Computed values

Task: estimate the r2SCAN+rVV10 result for C9H12O5 in P21.
Answer: energy above hull (E_hull) 193 meV/atom, atomization energy per atom 4.74 eV/atom and D_calc 1.52 g/cc

Q: What does r2SCAN+rVV10 give for monoclinic Dy1 K3 Pr2 S6 in C2/m (remark: 4f levels left out)?
A: The energy above hull (E_hull) is 5 meV/atom and the D_calc is 3.85 g/cc.

Q: What does r2SCAN+U give for orthorhombic Mg1 Mn2 O4 in Imma?
A: The shear modulus is 63.8 GPa, the E is 169 GPa, the ν is 0.33, the D_calc is 4.42 g/cc, the hydrostatic bulk modulus is 162 GPa and the A_U is 0.70.
When Mg1 Mn2 O4 (tetragonal spinel, I41/amd) is measured, the bulk modulus is 156 GPa (high-pressure synchrotron powder XRD).

Q: What does DFT-r2SCAN give for orthorhombic Ga4 Pd1 Rh1 Sc2 in Amm2?
A: The bare Drude plasma energy is 4.52 eV, the lowest of the three principal unscreened plasma energies is 3.98 eV, the lowest plasmon energy is 14.42 eV, the localized surface plasmon resonance quality factor −ε_1/ε_2 at 633 nm is 0.11, the opaque-surface solar absorptance α_sol is 43 % and the T_lum (film thickness 10 nm) is 30 %.

Task: estimate the r2SCAN+rVV10 result for CH6N6O5 in P-1.
Answer: electron effective mass 19.00 mₑ

Task: estimate the r2SCAN+U+rVV10 shifted to the HSE06 gap result for triclinic Cr1 F6 Sn2 in P-1.
Answer: zero-frequency electronic refractive index 1.80, high-frequency relative permittivity 3.22, n at 589 nm 1.84, long-wavelength birefringence 0.125, birefringence at 589 nm 0.157 and Abbe no. 23

Q: What does DFT-r2SCAN give for iridium-193 Mössbauer spectra of tetragonal Cu3 Ga4 Ir1 Y2 in P-4m2?
A: The iridium isomer shift referenced to metallic iridium is 0.25 mm/s.

Task: estimate the r2SCAN+rVV10 result for tetragonal Sc5 Te4 in I4/m.
Answer: average Bader charge of Sc 1.21 e and average Bader charge of Te -1.51 e